## tetragonal HfNbC2 (space group P4/mmm)
PBEsol results
volume: 11.6 Å³/atom

## rocksalt titanium nitride, +1% biaxial strain parallel to (001)
GFN1-xTB (tight binding) results
volume: 9.3 Å³/atom
experiment: unstrained TiN (Fm-3m): volume 9.49 Å³/atom (diffraction)

## B2 AuMn
PBE results
remark: not the ground state
volume: 16.6 Å³/atom

## orthorhombic Co4Ni3Cu (space group Pmmm), at 4 GPa
SevenNet-l3i5 (machine-learned potential) results
volume: 10.8 Å³/atom